DFT results

NaAlF4 (sodium tetrafluoroaluminate) (No. 63)
functional: DD-RSH-CAM
theoretical Eg: 14.40 eV

SmBi3S6 (No. 11)
functional: hybrid DFT (HSE06)
remark: 4f levels left out
theoretical Eg: 1.87 eV

CrAu5 (No. 65)
functional: r2SCAN+rVV10
theoretical Eg: 0.00 eV

calcium metagermanate wollastonite (No. 2)
functional: hybrid DFT (HSE06)
theoretical Eg: 5.42 eV

Ruddlesden-Popper Ba2ZrO4
functional: DD-RSH-CAM with spin-orbit coupling
theoretical Eg: 5.93 eV

CdInSbTe (No. 31)
functional: hybrid DFT (HSE06)
theoretical Eg: 0.86 eV

Ga2AlTe3 (No. 12)
functional: DFT (r2SCAN)
theoretical Eg: 1.63 eV

Zn3V2O8 (zinc orthovanadate) (No. 64)
functional: hybrid DFT (HSE06)
theoretical Eg: 4.31 eV
measured: band gap = 2.96 eV (powder, UV-vis absorption edge with integrating sphere)

CaLa2O4 (No. 64)
functional: hybrid DFT (HSE06)
theoretical Eg: 4.82 eV

LiCuIn2Se4 (No. 82)
functional: hybrid DFT (HSE06)
theoretical Eg: 1.56 eV
measured: LiCuIn2Se4 (alloy, I-42d): band gap = 1.5 eV

Ag2MnSiSe4 (No. 31)
functional: hybrid DFT (HSE06)
theoretical Eg: 1.98 eV

BaCu2SnSe4 (CBTSe) (No. 40)
functional: an optimally tuned hybrid with spin-orbit coupling
theoretical Eg: 1.85 eV
measured: band gap = 1.72 eV (orthorhombic)